Computed values

Q: What does r²SCAN give for TiZrNi in I4mm, tetragonal?
A: The formation energy from the elements is -0.24 eV/atom.

Task: estimate the MEAM (force field) result for PtNi₄ in I4/m, tetragonal ([110] axis strained uniaxially by -1.5%) (remark: without LO-TO splitting).
Answer: ω_max(Γ) 262 cm-1

Task: estimate the PBEsol+DMFT result for FeC₂N₂S₂ in C2/m, monoclinic (+1.5% uniaxial deformation along [100], cell otherwise fixed) (remark: not the ground state).
Answer: calculated bandgap energy 1.75 eV
Experimentally, unstrained FeC2N2S2 (C2/m) has a band gap of 3.2 eV (powder, diffuse reflectance).

Task: estimate the HSE12s+SOC result for Hf₂BSe in P6₃/mmc, hexagonal (constrained to the Hf₂CSe lattice).
Answer: calculated bandgap energy 0.00 eV

Q: What does r²SCAN give for TaSi5C6 in P3m1?
A: The volumetric mass density is 4.958 g/cm³, the mean NN distance is 1.908 Å, the unit-cell parameter a is 3.120 Å, the length of lattice vector c is 15.63 Å and the average distance from the Ta site to its 4 nearest neighbors is 2.065 Å.

Task: estimate the SCAN result for HfNbPd in P4/nmm, tetragonal.
Answer: DOS within ~0.2 eV of E_F 0.716 states/eV per atom

Task: estimate the r²SCAN result for Pb₂ZnSeTe₂ in I4̄m2, tetragonal.
Answer: hole effective mass (harmonic mean over directions) 0.535 m_e

Task: estimate the LDA result for MgPtZn in Amm2, orthorhombic (remark: doubtful: it includes the strain energy of another functional's geometry).
Answer: formation energy from the elements -0.56 eV/atom

Task: estimate the HSE06+D3(BJ) result for HfTiSe4 in P2/m.
Answer: volume 22.0 Å³/atom

Task: estimate the r²SCAN result for Y₂ScRh₃Ni₆ in C2/m, monoclinic.
Answer: formation energy from the elements -0.36 eV/atom

Task: estimate the TASK result for NaLiCuPS₄ in I4̄, tetragonal (remark: doubtful).
Answer: hole effective mass (harmonic mean over directions) 2.039 m_e

Q: What does PET-OMAD-S (machine-learned potential) give for La2Ag4ZnIn3 in Amm2 (+2.25% shear strain between [100] and [010])?
A: The elastic strain energy is 0.674 meV atom⁻¹ and the shear component of the stress tensor is 0.410 GPa.

Q: What does HISS give for AlLa2Y in I-4m2?
A: The frequency of the lowest Γ-point optical mode (negative values denote imaginary frequencies) is -72.94 cm-1.

Task: estimate the PET-OMat-S (machine-learned potential) result for BeCN₂ in I4̄m2, tetragonal ([001] axis strained uniaxially by -2%).
Answer: frequency of the lowest Γ-point optical mode (negative values denote imaginary frequencies) 362.2 cm-1

Task: estimate the PBEsol+DMFT result for vanadium diboride in P6₃/mmc, hexagonal.
Answer: max. long-lived d moment (PM state) 0.105 μB, largest unscreened (instantaneous) d-shell local moment 1.766 μB and quasiparticle mass enhancement factor m*/m_b 1.171

Q: What does PBEsol give for LaTiTaO₆ in P3̄1c, trigonal (biaxially strained by +1% in the (0001) plane)?
A: The average high-frequency dielectric constant is 5.011, the directionally averaged long-wavelength refractive index is 2.239 and the refractive index difference n_e − n_o is -0.251.

Task: estimate the HSE06 result for Y₂Ga₂AlN₅ in R3m, rhombohedral (remark: without LO-TO splitting).
Answer: ω_max(Γ) 774 cm-1

Task: estimate the HSE06 result for Cs₂AuI in Cmcm, orthorhombic (remark: doubtful: it relaxed to a cell whose proportions differ from the given one's by over 8%).
Answer: calculated bandgap energy 2.20 eV

Task: estimate the BEEF-vdW result for Mg₃Au₂Ag in P4/mmm, tetragonal.
Answer: calculated bandgap energy 0.00 eV

Task: estimate the SG4 result for Cs2RbMg3H9 in R-3m.
Answer: volume 15.6 Å³/atom

Q: What does rMS-RPBEl give for Li₃Zn in P6̄m2, hexagonal (remark: doubtful: the cell isn't fully relaxed)?
A: The DOS within ~0.2 eV of E_F is 0.367 states/eV per atom and the mean carrier speed at the Fermi energy is 8.494 10⁵ m/s.

Q: What does r2SCAN+SOC give for Mo₃Ru in Immm, orthorhombic (constrained to the Nb₃Ru lattice)?
A: The DOS within ~0.2 eV of E_F is 0.987 states/eV per atom and the mean carrier speed at the Fermi energy is 3.899 10⁵ m/s.

Task: estimate the PBEsol result for Ag₂SnCdCl₆ in R3, rhombohedral.
Answer: static k value 15.5

Q: What does HSEsol give for In3B2As5 in Imm2?
A: The volume is 21.0 Å³/atom.